First-principles data

Within PBE, ordered Al0.125In0.125Ga0.75Sb0.75As0.25 (Imm2, orthorhombic) is found to have a theoretical bandgap of 0.0 eV.
YMn2GeC (Cmcm, orthorhombic) (ferromagnetic (100) planes stacked antiferromagnetically) was studied in PBE, where its electronic density of states near the Fermi level (within about 0.4 eV) equals 0.766 states/eV per atom and its maximum site-projected spin moment equals 1.459 μ_B.
Within PET-OMat-S (machine-learned potential), TiSiC2 (R3m, rhombohedral) is found to have a V/N of 12 Å³/atom.
Cd4HgZnS6 (Cm, monoclinic) (at 1 GPa) was studied in SevenNet-0 (machine-learned potential), where its V/N equals 25 Å³/atom.
In experiments on SnO2 (Pbcn), the band gap is 3.74 eV (film, optical transmission). Within PBE0, scrutinyite-type stannic oxide is found to have a theoretical bandgap of 3.8 eV.
Fe3CoPt2 (P3m1) was studied in PBEsol, where its net magnetization equals 1.7 μ_B/atom.
Within RPBE, In2CTe (R-3m) (remark: doubtful: it includes the strain energy of another functional's geometry) is found to have a heat of formation of 0.7 eV atom⁻¹.
PtPdSi2 (Pmc2_1, orthorhombic) ((001) biaxial strain, ε∥ = -3%, ε⊥ = 0) was studied in PBE, where its average nearest-neighbor distance ⟨dNN⟩ equals 2.426 Å, its shortest Pt–X distance (X in the first shell) equals 2.419 Å and its longest Pt–X distance (X = first-shell neighbor) equals 2.913 Å.
Within PBEsol, ordered K0.5Li0.5TaO3 (R3, rhombohedral) is found to have an isotropic shear modulus μ (Hill approximation) of 26.56 GPa, an aggregate Young's modulus Y (VRH) of 68.57 GPa, a c11 of 187.9 GPa, a c12 of 91.15 GPa and a c13 of 15.81 GPa.
PbRuS4 (Cmmm, orthorhombic) was studied in MACE-MPA-0 (machine-learned potential), where its heat of formation equals 0.0 eV atom⁻¹.
ordered In0.5Ga0.5S (P6_3mc, hexagonal) was studied in HSEsol, where its theoretical smallest direct gap equals 1.807 eV.
SiO2 (I41/amd) was studied in non-SCC DFTB (tight binding), where its E − E(P3221) equals 312.9 meV/atom.
Be2ZnCdO4 (Pm) (-1.5% uniaxial strain along [100]) was studied in HSE06@PBE, where its theoretical smallest direct gap equals 3.091 eV.
L12 Pt3Zn was studied in AM05, where its electronic density of states near the Fermi level (within about 0.2 eV) equals 0.842 states/eV per atom and its mean Fermi velocity ⟨vF⟩ equals 4.534 10⁵ m/s.
Within PBE, WO3 (tungstic oxide) (P-42_1m, tetragonal) (-1.5% (001) biaxial strain) is found to have a lattice strain perpendicular to the (001) planes of 2.140 %.
Within PET-OMat-S (machine-learned potential), ordered Ge0.75Si0.25 (P3m1, trigonal) (-2.25% (0001) biaxial strain) is found to have a V/N of 22 Å³/atom.